DFT results

When Zr2Co2Au(100) surface (space group P4/mbm) (3.4 Å thin film) is calculated with HSE03, the computed electronic band gap is 0.00 eV.
We ran r²SCAN+D3(BJ)-ATM on monoclinic wolframite scandium orthoniobate and found that its computed widest band gap in the vicinity of the Fermi level is 4.004 eV and its computed energy gap between occupied and unoccupied states is 4.004 eV. Measurements on it find a band gap of 4.8 eV (monoclinic wolframite-type, powder, UV-vis diffuse reflectance).
When Ti2SSe2Te (space group Pm) is calculated with rev-vdW-DF2, the density of states within about 0.4 eV of the Fermi energy is 0.408 states/eV per atom.
We ran MACE-MPA-0 (machine-learned potential) on Li2Mg4Ni2Ag (space group Cm) and found that its Mg6Ni2Ag–Li6Ni2Ag mixing energy (P-3m1 endmembers as reference) is -25.89 meV/atom.
When InSn5O3F3Br3 (space group P1) (middle one of the dopant pairs) is calculated with r²SCAN (remark: doubtful: it includes the strain energy of another functional's geometry), the pair interaction energy E_int (negative values indicate attraction) is -0.624 eV.
When MgPt2Zn2Ga2 (space group R-3m) is calculated with PBEsol, the average volume per atom is 15.7 Å³ per atom.
When MgZn4S4Te (space group R3m) is calculated with r²SCAN, the E_form is -0.99 eV per atom.
When LaY5Sb4As2 (space group P1) is calculated with PBEsol, the computed electronic band gap is 0.00 eV.